Computed values

We ran PBEsol on tetragonal CoPtAg2Al4 (P4mm) and found that its enthalpy of formation is -0.41 eV per atom.
We ran PBEsol on hexagonal SrPtO3 (P6_322) (fixed CaPtO3 cell) (remark: doubtful) and found that its conduction-band effective mass is 1.85 m_e.
We ran PBEsol+DMFT on cubic Co7Ge (Fm-3m) and found that its largest lasting magnetic moment of any d shell in the paramagnetic regime is 0.839 μ_B, its largest equal-time local magnetic moment of any d shell is 1.657 μ_B and its quasiparticle mass enhancement is 2.135.
When monoclinic Ag2CO3 (uniaxial strain ∥ [001]: +2%, transverse dimensions constant) is calculated with PBEsol (remark: doubtful: it relaxed to a cell whose proportions differ from the given one's by over 8%), the calculated minimum vertical band gap is 1.203 eV.
We ran HSE06 on triclinic CuCoCl3I (P1) (remark: doubtful) and found that its calculated bandgap energy is 0.95 eV.
When triclinic C6H5IN2 (P-1) is calculated with optB88-vdW (remark: doubtful: it includes the strain energy of another functional's geometry), the enthalpy of formation is -0.03 eV per atom.
When orthorhombic Ag5Al4 (Immm) ((010) biaxial strain, ε = -2.4%) is calculated with LDA, the average DOS within approximately ±0.2 eV of the Fermi level is 0.328 states/eV per atom.
We ran r2SCAN on Al2B3As3Sb2 (Imm2) and found that its unit-cell edge length a is 3.709 Å, its b is 3.759 Å, its unit-cell edge length c is 27.56 Å, its density ρ is 4.795 g/cm³, its average nearest-neighbor distance ⟨d_NN⟩ is 2.248 Å and its shortest Al nearest-neighbour distance is 2.411 Å.
We ran PBEsol on TiMoPd4 (C2/m) and found that its calculated bandgap energy is 0.00 eV.
We ran HSE06+D3 on CI4 (I-42m) (-1.6% uniaxial strain along [110]) and found that its calculated minimum vertical band gap is 2.196 eV.
We ran WC on LaZr2Sn (Cmcm) and found that its cell volume per atom is 26.9 Å3/atom.
We ran r2SCAN-L on L10 NiPt (P4/mmm) ((100) in-plane biaxial strain of +2.4%, no out-of-plane cell relaxation) and found that its average DOS within approximately ±0.2 eV of the Fermi level is 1.232 states/eV per atom, its average v_F is 3.505 10⁵ m/s, its electron spin polarization in an energy window around E_F is -63.53 %, its largest local spin magnetic moment μ_spin is 0.833 μ_B, its E_strain is 21.52 meV per atom and its average of the two in-plane principal stresses (tension taken as positive) is 10.09 GPa. As measured, unstrained Ni0.5Pt0.5 (alloy, Fm-3m) has an ordered moment of 0.28 μB (for Ni, magnetic diffuse neutron scattering).
We ran HSE06 on rhombohedral Sr2BiSbO6 (R-3) (under an applied pressure of 8 GPa) and found that its calculated bandgap energy is 3.49 eV.
When orthorhombic NbWMoCo5 (Amm2) is calculated with PBEsol, the average DOS within approximately ±0.2 eV of the Fermi level is 1.030 states/eV per atom, the electron spin polarization in an energy window around E_F is 6.89 %, the G_Hill is 110.1 GPa, the VRH-averaged elastic modulus E is 290.7 GPa, the largest local spin magnetic moment μ_spin is 0.468 μ_B and the Poisson's ratio from the Hill-averaged bulk and shear moduli is 0.320.
We ran vdW-DF2 on orthorhombic Co2S (Cmcm) and found that its calculated bandgap energy is 0.00 eV.
When monoclinic ordered Rb1.5K0.5ZnPb (Pm) ((001) biaxial strain, ε = -2.25%) is calculated with PBEsol, the calculated minimum vertical band gap is 0.444 eV.
We ran HSE06 on trigonal MoCo3Si5 (P3m1) (fixed MoPt3Si5 cell) (remark: doubtful: a control may not isolate what it is meant to, or may not be quite as described) and found that its average DOS within approximately ±0.2 eV of the Fermi level is 0.248 states/eV per atom.
We ran PBEsol on tetragonal HfCr4In3 (P4/mmm) and found that its density ρ is 9.064 g/cm³, its average nearest-neighbor distance ⟨d_NN⟩ is 2.782 Å, its unit-cell edge length a is 3.224 Å, its unit-cell edge length c is 12.88 Å and its mean first-shell distance ⟨R⟩ for the In site is 2.941 Å.
When KCoBr3 (P63/mmc) (spins ferromagnetic) is calculated with PBEsol, the cell volume per atom is 26.6 Å3/atom.
When cubic LiVRuSi (F-43m) (fixed LiTaRuSi cell) is calculated with PET-OMat-S (machine-learned potential), the incompressibility is 112 GPa.
When tetragonal Li3PO4 (I-42m) is calculated with PET-OMat-S (machine-learned potential), the G_Hill is 43.08 GPa, the VRH-averaged elastic modulus E is 108.1 GPa, the C11 is 121.1 GPa, the C12 is 35.31 GPa, the C13 is 61.79 GPa and the C33 is 100.5 GPa.
We ran PBEsol on cubic Mg2Ni (Fm-3m) and found that its enthalpy of formation is 0.09 eV per atom. Experimentally, Mg2Ni (P6222) has a formation enthalpy of -51.9 kJ/mol, or -0.179 eV/atom.
We ran LDA+U+SOC on hexagonal LaYNi4Ga2 (P-6m2) and found that its average DOS within approximately ±0.2 eV of the Fermi level is 0.622 states/eV per atom.
When Zr5Sb4 (P63/mcm) (-2% biaxial strain in the (11-20) plane) is calculated with r2SCAN, the average DOS within approximately ±0.4 eV of the Fermi level is 0.551 states/eV per atom and the average of the two in-plane principal stresses (tension taken as positive) is -4.116 GPa.